Calculations on a neutral aluminum-on-indium antisite defect (site 3 of 3) in trigonal In3Ga2AlP6 (space group P3m1, No. 156) (36-atom cell, chemical potentials of the pure elements) with GGA-PBE (remark: doubtful: it includes the strain energy of another functional's geometry) yield a formation energy of -1.13 eV.

Calculations on triclinic PbSiGe10 (space group P1, No. 1) with GGA-PBEsol yield a mean distance from Si to its 4 nearest neighbours of 2.462 Å.

In the lab, bulk MnO (Fm-3m) shows a band gap of 3.6 eV. Calculations on the (001) surface of rock-salt MnO (space group Fm-3m) (4.3 Å film) with optB88-vdW (remark: not the ground state) yield a computed band gap of 0.00 eV.

With GGA-PBE, we obtain for the orthorhombic PdAu2 (001) surface (space group Cmcm, No. 63) (4.1-Å-thick slab) a mean distance to the nearest neighbour of 2.813 Å, a distance between the film's outermost nuclei of 2.085 Å and a shortest distance between two atoms of 2.795 Å.

With HSEsol, we obtain for Pb2SnSe3 (space group P2/m) a computed gap between filled and empty levels of 0.063 eV.

Calculations on a slab cut parallel to the (10-11) plane of Sb (antimony) (~11 Å thick, outermost Sb replaced by Bi) with PBE+D3(BJ) (remark: doubtful: a label or description may not fit the structure that was computed) yield a density of states within about 0.2 eV of the Fermi level of 0.116 states/eV per atom.

Calculations on a neutral hydrogen interstitial defect in hexagonal MnB2 (manganese diboride) (space group P6/mmm, No. 191) (in the boron-rich limit, using a cell of 24 atoms) with revTPSS (remark: doubtful: it includes the strain energy of another functional's geometry) yield a formation energy of 2.43 eV.

Calculations on the (100) facet of orthorhombic TiSi (titanium monosilicide) (space group Cmmm, No. 65) (10.9-Å-thick slab) with GGA-PBE yield a density of states within about 0.2 eV of the Fermi level of 0.678 states/eV per atom.

As measured, WS2 (single layer, P63/mmc) has a hole mass of 0.4 m_e (monolayer, film, 110 K, ARPES). With SCAN, we obtain for 3R-tungsten disulfide a hole mass (harmonic mean over directions) of 0.661 m_e.

Calculations on the tetragonal TiGeSb (100) surface (space group P4/nmm, No. 129) (9.2-Å-thick slab) with GGA-PBE yield a density of states within about 0.2 eV of the Fermi level of 0.712 states/eV per atom.

Calculations on a neutral vacancy on the zinc sublattice in trigonal CuZnO2 (space group P3m1, No. 156) (36-atom cell, chemical potentials of the pure elements) with SevenNet-0 (machine-learned potential) yield a formation energy of 3.81 eV.

Calculations on a neutral sulfur-on-tellurium antisite defect (site 1 of 2) in monoclinic Mo4SSe5Te2 (space group Pm, No. 6) (supercell of 24 atoms) with PBE+D3(BJ) yield a computed widest gap near the Fermi level of 0.577 eV and a computed gap between filled and empty levels of 0.577 eV.